First-principles data

Q: What does rev-vdW-DF2 give for a 2D form of monoclinic HfZrS3Se [Pm] (2 monolayers) (remark: doubtful)?
A: The ionization energy is 6.33 eV.

Task: estimate the RPBE+D3 result for the (100) surface of rutile SnO2 [P42/mnm] (7.2 Å film).
Answer: ionization energy 7.85 eV
Measurements on SnO2 (P42/mnm) find an ionisation energy of 7.9 eV.

Task: estimate the PBEsol result for a (010) slab of monoclinic In2GaAl3P3As3 [Cm] (12.1 Å slab).
Answer: ionization energy 5.25 eV

Task: estimate the PBE result for a (010) slab of monoclinic PbSnTe2 [C2/m] (4.6 Å slab).
Answer: ionization energy 4.51 eV

Task: estimate the PBEsol result for a (100) slab of tetragonal LaSi2NbO8 [I-4m2] (10.3 Å slab).
Answer: ionization energy 6.97 eV

Q: What does HSEsol give for a (110) slab of aluminum arsenide (14.1 Å slab)?
A: The ionization energy is 5.84 eV.
In the lab, AlAs (F-43m) shows an ionisation energy of 6 eV.

Q: What does WC give for the (100) surface of GeSiO4 [Cmmm] (12.1 Å film)?
A: The ionization energy is 8.01 eV.

Q: What does PBE+D3(BJ) give for a sheet of As2Se3 [C2/m] (2 layers)?
A: The ionization energy is 5.13 eV.

Q: What does PBE give for a 2D form of tungsten diselenide?
A: The ionization energy is 5.08 eV.

Q: What does PBE give for the (11-20) surface of Ga2AlAs3 [P3m1] (4.1 Å film)?
A: The ionization energy is 5.37 eV.

Q: What does r2SCAN give for a 2D form of nickel gallium sulfide?
A: The ionization energy is 4.89 eV.

Q: What does LDA give for a (001) slab of anosovite-type tantalum(V) nitride (15.5 Å slab)?
A: The ionization energy is 5.16 eV.
Measurements on Ta3N5 (orthorhombic, Cmcm) find an ionisation energy of 6.2 eV (nanostructure, UPS).

Task: estimate the r2SCAN result for a (100) slab of insoluble anhydrite (calcium sulfate) (10.5 Å slab).
Answer: ionization energy 7.75 eV

Task: estimate the PBE result for a (001) slab of tetragonal NaGdO2 [I41/amd] (8.0 Å slab).
Answer: ionization energy 3.97 eV

Q: What does PBEsol+D3 give for a (001) slab of monoclinic InGaO3 (11.8 Å slab)?
A: The ionization energy is 6.44 eV.

Task: estimate the PBEsol result for a (11-20) slab of trigonal AlBN2 [P3m1] (7.1 Å slab).
Answer: ionization energy 5.00 eV